{"formula": "orthorhombic Sc2Ni2Zn(010)", "sg": "Immm", "case": "d_slab = 10.2 Å", "xc": "DFT (r2SCAN)", "DOS near EF (about ±0.2 eV) [states/eV per atom]": 0.776}
{"formula": "monoclinic Ca2Au2MgZn3Ga2", "sg": "C2", "xc": "PET-MAD-S 1.6 (machine-learned potential)", "shear modulus (VRH average) [GPa]": 17.88, "Hill-averaged Young's modulus [GPa]": 49.29, "maximum zone-centre vibrational frequency of the computational cell [cm⁻¹]": 267.6, "Poisson's ratio (Voigt–Reuss–Hill average)": 0.378, "polycrystalline longitudinal sound velocity [km s⁻¹]": 3.640, "isotropic aggregate VS [km s⁻¹]": 1.611}
{"formula": "rhombohedral Ba3SiGe2O9", "sg": "R-3m", "xc": "DFT (LDA)", "mh* (harmonic average over directions) [m₀]": 1.925, "E_mix (ref. BaSiO3 and BaGeO3, both R-3m) [meV/atom]": -12.08}
{"formula": "cubic Li4Mg4Bi3As", "sg": "P-43m", "xc": "DFT-PBEsol", "mass per unit volume [g/cm3]": 4.781, "average nearest-neighbor distance [Å]": 2.791, "cell length a [Å]": 6.598, "average nearest-neighbor distance around As (CN = 8) [Å]": 2.767, "average nearest-neighbor distance around Bi (CN = 8) [Å]": 2.888}
{"formula": "chalcopyrite copper aluminum disulfide", "sg": "I-42d", "case": "hafnium substituting for aluminum, 1 out of 10", "xc": "hybrid DFT (HSE06)", "calculated widest DOS gap near the Fermi level EF [eV]": 1.988, "calculated energy gap between occupied and unoccupied states [eV]": 1.073, "cell spin magnetic moment [μB]": 1, "largest on-site spin moment [μB]": 0.473, "experiment": "undoped CuAlS2 (chalcopyrite, I-42d): band gap 3.5 eV (298 K)"}
{"formula": "tetragonal AgAl5", "sg": "P4/mmm", "case": "gallium substituting for aluminum (site 1 of 3), 1 out of 20", "xc": "hybrid DFT (HSE06)", "energy of substitution [eV]": 0.12}
{"formula": "Ni6Zn8Ga", "sg": "R-3", "case": "(0001) surface, 9.7 Å film", "xc": "r²SCAN+rVV10", "DOS near EF (about ±0.2 eV) [states/eV per atom]": 0.593}
{"formula": "tetragonal BaMgZnGa2(100)", "sg": "I-4m2", "case": "d_slab = 9.1 Å", "xc": "DFT (r2SCAN)", "DOS near EF (about ±0.2 eV) [states/eV per atom]": 0.532}
{"formula": "trigonal Sn2S3Te", "sg": "P3m1", "case": "aluminum substituting for tin (next to 3 S and 3 Te), 1 out of 8", "xc": "r²SCAN+D3(BJ)", "energy of substitution [eV]": -1.51}
{"formula": "Ba2IrO4", "sg": "I4/mmm", "case": "(100) surface, 4.0 Å film", "xc": "HSE03", "remark": "doubtful: it includes the strain energy of another functional's geometry", "γ_surf [J/m²]": 0.74}
{"formula": "MgCu2Se2", "sg": "R-3m", "xc": "DFT-PBEsol", "B0 [GPa]": 77}
{"formula": "Ba2InSbSe5", "sg": "P21", "case": "Al substituting for In, 25% Al", "xc": "HISS", "remark": "doubtful: the cells may differ in a second way, such as a distortion that only some of them made, so their differences needn't come from the stated change", "calculated widest DOS gap near the Fermi level EF [eV]": 1.685, "calculated energy gap between occupied and unoccupied states [eV]": 1.685, "experiment": "undoped Ba2InSbSe5 (Cmc21): band gap 1.92 eV (powder)"}
{"formula": "monoclinic Sn8Ge3Si5", "sg": "Pm", "case": "bismuth substituting for tin (site 7 of 8), 1 out of 16", "xc": "DFT-PBEsol", "energy of substitution [eV]": 0.66}
{"formula": "monoclinic lutetium pyrogermanate (Lu2Ge2O7)", "sg": "C2/m", "case": "chlorine substituting for oxygen (site 3 of 3), 1 out of 21", "xc": "r²SCAN+D3(BJ)-ATM", "cell spin magnetic moment [μB]": 1, "largest on-site spin moment [μB]": 0.146}
{"formula": "monoclinic ZrTi2NiSi4", "sg": "Pm", "xc": "hybrid DFT (HSE06)", "DOS near EF (about ±0.4 eV) [states/eV per atom]": 0.385}
{"formula": "hexagonal Au7Cu2(10-10)", "sg": "P-62m", "case": "d_slab = 13.3 Å", "xc": "BEEF-vdW", "remark": "doubtful: it includes the strain energy of another functional's geometry", "γ_surf [J/m²]": 0.89}